Within DFT (r2SCAN), Fe1 Mg3 O8 Si2 (Pmc2₁, No. 26) (uniaxial strain ε = +2.25% along [010]) is found to have a volume of 11 Å³/atom.
Al1 B2 N3 (Fmm2, No. 42) (at 0.5 GPa) was studied in rev-vdW-DF2, where its volume equals 11 Å³/atom.
Within CHGNet 0.3.0+D3(BJ) (machine-learned potential), alpha-PbO2-type tin(IV) oxide (Pbcn, No. 60) is found to have a volume of 12 Å³/atom. Measurements on SnO2 (P42/mnm) find a volume of 11.92 Å³/atom (diffraction).
Within DFT (r2SCAN), Al2 As3 Ga1 (P3m1, No. 156) is found to have a volume of 23 Å³/atom.
Within DFT-PBE, Al2 In1 N3 (P3̄m1, No. 164) (-1% isotropic strain within the (0001) plane) is found to have a volume of 10 Å³/atom.
B1 Ni4 Y1 (P6/mmm, No. 191) was studied in DFT-PBEsol, where its volume equals 12 Å³/atom.
Within WC, wurtzite gallium mononitride (P6₃mc, No. 186) is found to have a volume of 12 Å³/atom. In the lab, GaN (P63mc) shows a volume of 11.52 Å³/atom (diffraction).
Na4 S1 Se1 (P4/mmm, No. 123) (+1% isotropic strain within the (001) plane) was studied in r2SCAN+D3(BJ), where its volume equals 24 Å³/atom.
Hf1 Mn1 V1 (Imma, No. 74) (uniaxial strain ε = -2% along [001]) was studied in DFT-PBE, where its volume equals 15 Å³/atom.
Within DFT-PBEsol, zinc-blende SiGe (F4̄3m, No. 216) is found to have a volume of 21 Å³/atom.
Within DFT-PBEsol, anti-K2NiF4-type Ca₄Sb₂O (-1% isotropic strain within the (001) plane) is found to have a volume of 25 Å³/atom. In the lab, unstrained Ca4Sb2O (I4/mmm) shows a volume of 25.53 Å³/atom (diffraction).
Hf1 O8 Sn2 Ti1 (P3m1, No. 156) (uniaxial strain ε = +0.5% along [0001]) was studied in DFT-PBEsol, where its volume equals 28 Å³/atom.
Co1 Fe4 Pt5 (P4/mmm, No. 123) (uniaxial strain ε = -2.25% along [100]) was studied in PET-OMat-S (machine-learned potential), where its volume equals 13 Å³/atom.
C1 Ge1 Si1 Sn1 (Pmm2, No. 25) (at 1.5 GPa) was studied in PET-OMAD-S (machine-learned potential), where its volume equals 18 Å³/atom.
Pd3 Pt5 Si8 (Pm, No. 6) (uniaxial strain ε = +2% along [001]) was studied in DFT-PBEsol, where its volume equals 15 Å³/atom.
C6 Hf5 Nb1 (C2/m, No. 12) (+2% isotropic strain within the (001) plane) was studied in MACE-MPA-0 (machine-learned potential), where its volume equals 13 Å³/atom.